According to PBEsol, Re substituting for Zr in reidite (ZrSiO4) in I41/a (1 in 8) has a substitution energy of 9.55 eV. According to PBEsol, neutral Ba_i in ordered Ba0.5Ca0.5AuAs in P-3m1, No. 164 (24-atom cell, from the pure elements) (remark: doubtful: a label or description may not fit the structure that was computed) has a defect formation energy of 2.45 eV. According to PBEsol, Na_Ca (next to 12 Au and 2 Ca) in BiAu3Ca2 in P6/mmm, No. 191 (1 in 12) (remark: doubtful) has a density of states within about 0.4 eV of the Fermi level of 0.370 states/eV per atom. At the r2SCAN level, Cu_Zn in ordered Cd0.75Zn0.25S0.75Se0.25 in Cm, No. 8 (1 in 4) shows a lattice constant a of 15.32 Å, a lattice constant b of 4.069 Å, a lattice constant c of 7.100 Å, a mean distance from the doped site to its 4 nearest neighbours of 2.370 Å and a change in volume per atom of -0.719 %. According to LDA, a (11-20)-oriented surface of BiInTe2 in R3m, No. 160 (6.6 Å film) has an electron affinity of 4.15 eV. According to v2-sregTM, RhTa2 in I4/mcm, No. 140 has a calculated band gap of 0.00 eV. According to r2SCAN+D4, Bi2Sr2O2Te3 in C2/m, No. 12 has an energy of formation of -1.54 eV per atom. At the HSE06 level, a (100)-oriented surface of CsCl2 in I4/mmm, No. 139 (9.4 Å film) shows a calculated band gap of 3.50 eV. According to HSE06, SnZnYb in P63mc, No. 186 has a calculated band gap of 0.00 eV. In experiments on SnZnYb (P63mc), the band gap is 0 eV (metallic, no gap). At the N12 level, a (001)-oriented surface of cupric tungstate in P21/c, No. 14 (10.5 Å film) (remark: not the ground state) shows an electron affinity of 6.47 eV. According to SevenNet-l3i5 (machine-learned potential), Pd2IrMg6 in P-3m1, No. 164 has a volume of 17.5 Å³ per atom. At the MACE-MPA-0 (machine-learned potential) level, ordered CdS0.4Se0.2Te0.4 in Cm, No. 8 shows a shear modulus (Hill average) of 14.16 GPa, a Young's modulus (Hill average) of 38.10 GPa, a Poisson's ratio (Hill average) of 0.345, a longitudinal speed of sound in a polycrystal of 3.403 km/s, a transverse speed of sound in a polycrystal of 1.656 km/s and an elastic Debye temperature of 176.6 K. According to HISS, VSn2O6 in C2/m has a calculated band gap of 4.24 eV. According to r2SCAN, Sc6TeS4 in C2/m, No. 12 has a density of 3.978 g/cm³, a mean distance to the nearest neighbour of 2.596 Å, a lattice constant a of 6.313 Å, a lattice constant b of 11.55 Å, a lattice constant c of 6.357 Å and a β of the conventional cell of 108.8 °. At the PBEsol+DMFT level, Ga_Ge in D03 Fe3Ge (1 in 8) shows a largest lasting moment of a d shell in the paramagnet of 2.395 μB and a largest instantaneous moment of a d shell of 2.643 μB. According to HISS, a (11-20)-oriented surface of ordered Hg0.75Zn0.25Te in R3m, No. 160 (9.1 Å film) has a calculated band gap of 1.78 eV. According to r2SCAN, Nb_Mo in GaMo6Si in Pm-3, No. 200 (1 in 24) has a substitution energy of -0.33 eV. According to r2SCAN, a sheet of InAlS3 has a lattice constant a of 3.766 Å, a lattice constant b of 6.168 Å and a height between the outermost atoms of 7.143 Å. At the PBEsol level, a (010) slab of Zr3Fe2Si4 (about 8 Å thick (on the ordered crystal's own axes)) shows a net moment of 0.24 μB per atom. According to AM05, Ca2RhAl3 in R-3m has a density of states within about 0.4 eV of the Fermi level of 0.517 states/eV per atom. According to PBEsol+D3(BJ), Te_As in ordered CdGeP1.5As0.5 in C2, No. 5 (1 in 4) (remark: doubtful: it includes the strain energy of another functional's geometry) has a substitution energy of 0.76 eV. At the PBEsol level, the (110) surface of Y2ZnAl in Fm-3m (5.0 Å film) shows a density of states within about 0.2 eV of the Fermi level of 1.072 states/eV per atom. At the PBEsol level, a (10-10)-oriented surface of quicksilver in P63/mmc, No. 194 (11.0 Å film) shows a surface energy of 0.29 J/m². According to HSE06, neutral v_Sb in SnPt5Sb in P4/mmm, No. 123 (28-atom cell, from the pure elements) (remark: doubtful: it includes the strain energy of another functional's geometry) has a defect formation energy of 3.48 eV.